Task: estimate the BLYP result for Zr3Si3Sb8 (P-6) (remark: doubtful: it includes the strain energy of another functional's geometry).
Answer: E_f 0.32 eV atom⁻¹

Q: What does SCAN give for In2GeSiO7 (Cm) (under biaxial strain of +1.5% in the (001) plane)?
A: The average electron effective mass is 0.31 mₑ.

Task: estimate the DFT-PBEsol result for ordered Hf0.5Ti0.5N (C2/m).
Answer: calculated band gap 0.00 eV

Task: estimate the DFT (r2SCAN) result for the iron platinum boride FePtB2 (Amm2).
Answer: electronic density of states near the Fermi level (within about 0.2 eV) 0.367 states/eV per atom, average Fermi velocity 3.554 10⁵ m/s, spin polarization near E_F -40.16 % and largest single-site spin moment (m_max) 2.038 μ_B

Task: estimate the DFT-PBEsol result for ordered Hf0.75Zr0.25O2 (Pmm2).
Answer: lattice parameter a 3.572 Å, lattice constant b 7.142 Å, unit-cell parameter c 5.169 Å, ρ_calc 9.504 g/cm3, mean NN distance 2.064 Å and min. Zr–1NN distance 2.069 Å

Q: What does DFT (r2SCAN) give for the magnesium zinc oxide Mg2ZnO3 (P-3m1) (uniaxial [0001] strain of +1.6%, laterally clamped)?
A: The average electron effective mass is 0.33 mₑ.

Q: What does DFT-PBE give for the ruthenium cobalt nickel silicide Ru2CoNiSi8 (R3m) (external pressure of 12 GPa)?
A: The ΔV/V_0 is -6.123 %.

Task: estimate the DFT-PBEsol result for ordered Si2.5Ge0.5N4 (Cc) (shear strain of +4.5% between the [001] and [010] directions).
Answer: average electron effective mass 0.51 mₑ

Task: estimate the MACE-MPA-0 (machine-learned potential) result for LiAlHf2O6 (Pmm2) (remark: without LO-TO splitting).
Answer: highest optical phonon frequency at Γ 824 cm-1

Q: What does DFT-PBEsol give for B2NP (P3m1)?
A: The lowest optical phonon frequency at Γ (imaginary shown as negative) is 265.9 cm-1.

Task: estimate the DFT-PBE result for ordered Zr0.5Ti0.5O2 (R-3m).
Answer: calculated band gap 1.60 eV
In experiments on Zr0.5Ti0.5O2 (alloy, Pbcn), the band gap is 3.65 eV (diffuse reflectance at room temperature).

Task: estimate the DFT-PBE result for the tantalum titanium silicide TaTiSi4 (Amm2).
Answer: mean atomic volume 14.7 Å³/atom

Task: estimate the DFT (r2SCAN) result for B2 RuAl (Pm-3m).
Answer: ρ_calc 8.010 g/cm3, mean NN distance 2.583 Å, lattice parameter a 2.983 Å and mean Al-site bond distance (CN = 8) 2.583 Å
Experiment gives it a density of 7.87 g/cm³ (CsCl type (B2), theoretical density) and a = 2.992 Å (quoted from Fleischer et al.).

Q: What does DFT (LDA) give for a two-dimensional (2D) nanosheet of indium scandium telluride InScTe3 (remark: doubtful: the gap is so narrow that the bands may be crossed or inverted)?
A: The calculated minimum direct energy gap is 1.087 eV.

Q: What does DFT-PBE give for ordered Hf0.6Zr0.4N (R-3m) (+2% equibiaxial strain in (0001), other strain components zero) (remark: doubtful)?
A: The ΔE vs. the undeformed cell is 16.77 meV atom⁻¹.

Q: What does DFT-PBEsol give for In3Cu5O4 (Pm) (at 8 GPa)?
A: The longest O bond length in the first coordination shell is 1.944 Å and the ΔV/V_0 is -12.71 %.

Task: estimate the DFT (r2SCAN) result for Ti3WSi2Ge2 (Pm) (under biaxial strain of -2.4% in the (001) plane).
Answer: lattice parameter a 4.812 Å, lattice constant b 2.982 Å, unit-cell parameter c 8.307 Å, ρ_calc 7.366 g/cm3, mean NN distance 2.637 Å and min. Ti–1NN distance 2.635 Å

Q: What does DFT-PBE give for the vanadium selenide V2Se5 (I4/mmm)?
A: The mean atomic volume is 34.8 Å³/atom.

Task: estimate the rev-vdW-DF2 result for a sheet of Pb2SeS.
Answer: ionization energy 4.42 eV

Task: estimate the PET-OMat-S (machine-learned potential) result for intermetallic GaPb3 (Fm-3m).
Answer: B_0 37 GPa

Q: What does DFT (LDA) give for In2Ag2GeS6 (Cc) (shear strain of +1.12% between the [010] and [001] directions)?
A: The average electron effective mass is 0.16 mₑ.

Q: What does DFT-PBE give for ordered In0.25Al0.75N (Pm) (lattice parameters set to InGa3N4 values)?
A: The mean NN distance is 1.973 Å and the mean Al-site bond distance (CN = 4) is 1.979 Å.

Task: estimate the DFT-PBEsol result for Sr2HfZrO6 (P4/mmm) (at 2.5 GPa).
Answer: calculated band gap 3.44 eV

Task: estimate the DFT (LDA) result for Cu5In (Pmm2).
Answer: electronic density of states near the Fermi level (within about 0.4 eV) 0.285 states/eV per atom

Q: What does r²SCAN+SOC give for ordered Zr0.75Hf0.25O2 (P4/mmm) (external pressure of 1.5 GPa)?
A: The average electron effective mass is 0.90 mₑ.

Task: estimate the SCAN result for the calcium hafnium arsenide CaHfAs2 (R-3m) (under biaxial strain of +1% in the (0001) plane).
Answer: electronic density of states near the Fermi level (within about 0.2 eV) 0.119 states/eV per atom

Q: What does r²SCAN+D3(BJ) give for GeI4 (P-43m) (remark: doubtful)?
A: The mean atomic volume is 45.2 Å³/atom.
Measurements on GeI4 (Pa-3) find a volume of 42.02 Å³/atom (diffraction).

Q: What does rVV10 give for YGe2SbTe5 (P3m1) (lattice parameters set to ScGe2SbTe5 values)?
A: The B_0 is 48 GPa.

Q: What does PET-OMAD-S (machine-learned potential) give for Zr2CSi (R-3m)?
A: The mean atomic volume is 15.8 Å³/atom.

Q: What does PBE+D3(BJ) give for Hf2ZrS6 (P-3m1) (-0.75% biaxial strain in the (0001) plane)?
A: The out-of-plane strain normal to (0001) is 0.280 %.

Q: What does PET-OMAD-S (machine-learned potential) give for ordered CdAl1.5Ga0.5S4 (C2) (under biaxial strain of +4.5% in the (010) plane)?
A: The ΔE vs. the undeformed cell is 11.38 meV atom⁻¹ and the average in-plane stress (tensile positive) is 1.736 GPa.

Q: What does GW (G₀W₀@PBE) give for the gallium aluminum phosphide Ga2AlP3 (P3m1) (lattice parameters set to Ga2AlAs3 values)?
A: The calculated minimum direct energy gap is 1.499 eV.